First-principles data

orthorhombic Ag2SbBS4 (Pmn2_1) was studied in r2SCAN, where its V_zz(Ag) equals 4.91 ×10²¹ V/m², its asymmetry parameter of the electric field gradient at Ag equals 0.70, its V_zz(Sb) equals -19.0 ×10²¹ V/m², its asymmetry parameter of the electric field gradient at Sb equals 0.03, its Sb quadrupolar coupling constant C_Q (absolute value) equals 249 MHz and its highest zero-field quadrupole resonance frequency of the Sb nuclei equals 74.8 MHz.
Within r2SCAN, monoclinic Ca2Mg3Au2In (Cm) is found to have a gold 5d occupation number per atom of 9.8, an E_F-referenced center of mass of the occupied Au 5d partial DOS of -5.11 eV, an indium 5s occupation number per atom of 1.6, an E_F-referenced center of mass of the occupied In 5s partial DOS of -5.50 eV, an indium 5p occupation number per atom of 3.2 and an E_F-referenced center of mass of the occupied In 5p partial DOS of -2.23 eV.
Within r2SCAN+rVV10, monoclinic Bi2Te2S (P2_1/m) is found to have a m_e* of 0.14 m₀.
tetragonal CaCu8P4 (I4/m) was studied in r2SCAN, where its absorptive part ε_2 of the interband dielectric function averaged from 800 to 2500 nm equals 14.
tetragonal YGaSn2 (I4/mmm) was studied in r2SCAN, where its color coordinate L* equals 88, its color coordinate a* equals -3, its b* value equals -1 and its C* value in CIELAB color space equals 3.
Within HSE06, triclinic Bi2CdCoO6 (P1) is found to have a max abs(m) in Co atomic spheres of 2.63 Bohr magnetons.
Co4SnSe8 (F-43m) was studied in r2SCAN, where its distance to the convex hull equals 32 meV per atom, its E_coh equals 3.59 eV per atom, its mass density equals 6.02 g/cm³ and its E_form (SOC) equals -0.326 eV per atom.
Within r2SCAN+rVV10, monoclinic C9H11AlN2 (C2/m) is found to have an average atomic basin volume of nitrogen from Bader analysis of 13.8 Å3, an average atomic basin volume of hydrogen from Bader analysis of 7.1 Å3, an average atomic basin volume of aluminum from Bader analysis of 4.5 Å3 and an average atomic basin volume of carbon from Bader analysis of 12.1 Å3.
Within r2SCAN, orthorhombic Sr6AgSi2 (Immm) is found to have a magnetic moment per atom of 0.03 μB per atom.
Within r2SCAN, cubic Ba2NpAmO6 (Fm-3m) is found to have a cell volume per atom of 17.2 Å³/atom.
Within HSE06, orthorhombic Ac4BCl5 (Immm) is found to have a theoretical band gap including spin-orbit coupling of 0.00 eV.
Within r2SCAN, ZnCrO4 (P21/c) is found to have a zinc 3d occupation number per atom of 9.9, an occupied Zn 3d band center relative to the valence band maximum of -4.30 eV, a chromium 3d occupation number per atom of 3.9, an occupied Cr 3d band center relative to the valence band maximum of -3.78 eV, an oxygen 2p occupation number per atom of 4.8 and an occupied O 2p band center relative to the valence band maximum of -2.44 eV.
rhombohedral CsIrCl6 (R-3m) was studied in HSE06, where its theoretical band gap equals 0.49 eV.
Within r2SCAN+U, K3MnRe2O9 (P-3m1) is found to have a heat of formation of -2.05 eV per atom.
Within r2SCAN, triclinic Pd13Ge2 (P-1) is found to have a minimum palladium–germanium bond distance d_min of 2.44 Å and a d_NN(Pd–Pd) of 2.67 Å.
Within r2SCAN, cubic YNi4In (F-43m) is found to have an yttrium 4d occupation number per atom of 2.5, an E_F-referenced center of mass of the occupied Y 4d partial DOS of -2.90 eV, a nickel 3d occupation number per atom of 8.9, an E_F-referenced center of mass of the occupied Ni 3d partial DOS of -1.83 eV, an indium 5s occupation number per atom of 1.2 and an E_F-referenced center of mass of the occupied In 5s partial DOS of -6.58 eV.
orthorhombic SrPd2Zn3 (Cmcm) was studied in r2SCAN, where its width of the hyperbolic region equals 0.00 eV and its absorptive part ε_2 of the interband dielectric function averaged from 800 to 2500 nm equals 42.
Within r2SCAN, Ba2Mg2Zn (C2/c) is found to have a heat of formation of -0.09 eV per atom.
Within r2SCAN+rVV10, orthorhombic KBaPSe4 (Pnma) is found to have a slope of E_g versus pressure of -187 meV/GPa, a theoretical ∂E_g/∂(ln V) of 3.46 eV, a theoretical dE_g^dir/d ln V of 3.49 eV and a B of 18.6 GPa.
In the lab, SrHfO3 (Pm-3m) shows a band gap of 6.1 eV (cubic perovskite). In the lab, SrHfO3 (Pnma) shows a band gap of 6.1 eV (film, spectroscopic ellipsometry). Within GW (G₀W₀@r2SCAN), cubic SrHfO3 (Pm-3m) is found to have a theoretical minimum direct band gap of 6.38 eV, a renormalisation factor Z at the valence-band maximum of 0.77, a Z factor at the conduction band edge of 0.84, a theoretical band gap including spin-orbit coupling of 5.98 eV and a theoretical smallest direct gap including spin–orbit coupling (SOC) of 6.20 eV.
triclinic C19H16N4S (P-1) was studied in r2SCAN+rVV10, where its effective mass of electrons at an angle of 6° to the crystallographic a axis equals 5.9 m₀, its electron effective mass m* along a direction tilted 11° from the reciprocal axis b* equals 31 m₀ and its effective mass m_n* for electrons 17° away from the c axis equals 32 m₀.
Within r2SCAN, orthorhombic PdCu2Zn8 (Imm2) is found to have an interband contribution to ε_2 at 0.5 eV of 129, an interband contribution to ε_2 at 0.75 eV of 58, an interband contribution to ε_2 at 1 eV of 29, an interband contribution to ε_2 at 1.25 eV of 18, an interband contribution to ε_2 at 1.5 eV of 17 and an interband contribution to ε_2 at 2 eV of 17.
Within r2SCAN+rVV10, tetragonal Ba2La2Bi2P (I4/mmm) is found to have a barium 5p occupation number per atom of 6.0, an E_F-referenced center of mass of the occupied Ba 5p partial DOS of -14.85 eV, a lanthanum 5d occupation number per atom of 2.1, a lanthanum 4f occupation number per atom of 0.2, an E_F-referenced center of mass of the occupied La 4f partial DOS of -1.97 eV and a bismuth 6s occupation number per atom of 1.8.
monoclinic SrFeF5 (P2_1/c) was studied in r2SCAN+U, where its distance to the convex hull equals 0.0 meV per atom and its mass density equals 4.22 g/cm³.
trigonal ordered Cs1.5K0.5NO3 (P-3m1) was studied in r2SCAN, where its electron DOS effective mass equals 9.4 m₀, its CB effective density of states at 300 K equals 7.2e+20 cm^-3, its energy difference from the first conduction band to the next with the same spin equals 0.00 eV, its m_h* (DOS) equals 23 m₀, its VB effective density of states at 300 K equals 2.7e+21 cm^-3 and its energy separation to the next valence band of the same spin equals 0.00 eV.
CaBi2O4 (Fdd2) was studied in r2SCAN, where its mean Bader charge on calcium atoms equals 1.59 e, its mean Bader charge on bismuth atoms equals 1.81 e and its mean Bader charge on oxygen atoms equals -1.30 e.
cubic La3YO6 (Ia-3) was studied in r2SCAN, where its mean Bader charge on lanthanum atoms equals 2.09 e, its mean Bader charge on yttrium atoms equals 2.23 e and its mean Bader charge on oxygen atoms equals -1.42 e.
Sc3InS6 (R3) was studied in r2SCAN, where its elastic stiffness constant C15 equals -3.8 GPa.
Within r2SCAN+rVV10 shifted to the HSE06 gap, tetragonal CsAtF (I4/mmm) is found to have a theoretical optical absorption onset relative to E_g of 0.44 eV, a photon energy at which the direct absorption coefficient reaches 10 μm⁻¹ of 4.19 eV, a direct contribution to the absorption coefficient at 589 nm of 0.00 per μm and a maximum theoretical PV efficiency for a 0.5-micrometer-thick absorber (direct absorption only) of 7.0 %.
Within r2SCAN+rVV10, rhombohedral GaSiTe (R-3m) is found to have a hole effective mass in the ab plane of 0.83 m₀ and a c-axis hole mass m_h,c of 0.12 m₀.
monoclinic Rb3AcBi2S6 (C2/m) was studied in r2SCAN + SOC, where its energy separation of the spin-split valence bands equals 0.00 meV, its k-linear spin-splitting coefficient of the valence band equals 0.00 eV Å, its conduction-band spin splitting equals 0.00 meV and its conduction band spin splitting parameter α_c equals 0.00 eV Å.
Within r2SCAN, triclinic NaSb5O8 (P-1) is found to have an elastic stiffness constant C24 of 13.4 GPa, an elastic stiffness constant C25 of 2.4 GPa, an elastic stiffness constant C26 of 5.1 GPa, an elastic stiffness constant C34 of 8.0 GPa, an elastic stiffness constant C35 of -8.9 GPa and an elastic stiffness constant C36 of 5.5 GPa.